Simulation summary

compound; space group; system; functional; remark; result; observed
ZnTe; F-43m; at 1 GPa; GGA-PBEsol; -; electron effective mass m* 0.09 mₑ; ZnTe (cubic, F-43m) at ambient pressure: electron mass = 0.122 m_e
fluorite-type barium chloride; -; -; GGA-PBEsol; -; formation energy from the elements -2.65 eV per atom; BaCl2 (Pnma): formation enthalpy = -855 kJ/mol (298 K)
hexagonal intermetallic LiPd; P-6m2; -; PET-OMat-S (machine-learned potential); -; volume per atom 14.1 Å3/atom; volume = 13.76 Å³/atom (diffraction)
hexagonal tantalum tungsten nitride Ta2WN3; P-6m2; -; r2SCAN+rVV10; -; mean density of states in a window of roughly ±0.2 eV centred on EF 0.356 states/eV per atom; -
cubic ordered Mg0.75Cd0.25O; Pm-3m; -; GGA-PBEsol; -; "VRH shear modulus G 90.04 GPa; VRH-averaged elastic modulus E 226.2 GPa; highest Γ-point phonon frequency of the simulation cell 567.9 cm⁻¹; ΔH_mix relative to CdO (Fm-3m) and MgO (Fm-3m) 125.9 meV atom⁻¹; Voigt-Reuss-Hill Poisson ratio ν_VRH 0.256; longitudinal sound speed in the polycrystalline material 7.506 km/s"; -
Lu3InP; Pm-3m; -; GGA-PBEsol; -; "mass density 8.732 g/cm³; mean NN distance 2.725 Å; unit-cell edge length a 5.034 Å; average distance from the P site to its 6 nearest neighbors 2.517 Å"; -
CuAu-ordered GaAlN2; P-4m2; +1% biaxial strain in the (001) plane, other dimensions held; HSE06@PBE; -; calculated direct gap Eg,dir 4.005 eV; -
rhombohedral vanadium molybdenum boride V2MoB6; R-3m; -; r²SCAN; doubtful: it includes the strain energy of another functional's geometry; ΔH_mix relative to VB2 (P6/mmm) and MoB2 (P6/mmm) 3.402 meV atom⁻¹; -
CaCuN; P63/mmc; -; DFT-LDA; -; formation energy from the elements -0.62 eV per atom; -
β-lithium aluminide; Fd-3m; +3% strain applied along the [111] axis; PW91; -; calculated energy band gap 0.00 eV; unstrained LiAl (NaTl type, Fd-3m): band gap = 0 eV (metallic, no gap)
tetragonal AlB2N3; I-4m2; +1% (100) biaxial strain, out-of-plane dimension fixed; GGA-PBEsol; doubtful; harmonic mean of the directional hole effective masses 0.780 mₑ; -
tetragonal barium hafnium oxide Ba2HfO4; I4/mmm; -; GGA-PBEsol; -; B0 123 GPa; -
trigonal calcium zinc phosphide CaZn2P2; P-3m1; -; GGA-PBEsol; -; "wavenumber of the lowest-lying optical phonon at the Brillouin zone centre (negative if imaginary) 89.32 cm⁻¹; directionally averaged lattice thermal conductivity κL at 300 K 6.787 W/mK; κph(300 K) perpendicular to the c axis 7.709 W/mK; c-axis lattice thermal conductivity at 300 K 4.941 W/mK; isotopically pure lattice thermal conductivity κ_pure at 300 K, averaged over x, y and z 7.008 W/mK"; thermal conductivity = 3.3 W/(m K) (295 K, experimental lattice thermal conductivity)
NaCuO2; C2/m; -; HSE; -; calculated energy band gap 2.49 eV; -
Ge2STe; R3m; -0.5% biaxial strain in the (0001) plane; DFT-LDA; -; harmonic mean of the directional hole effective masses 0.226 mₑ; -
NiB; Cmcm; -1.6% biaxial strain in the (100) plane; GGA-PBEsol; -; volume per atom 7.7 Å3/atom; unstrained NiB (Cmcm): volume = 8.02 Å³/atom (diffraction)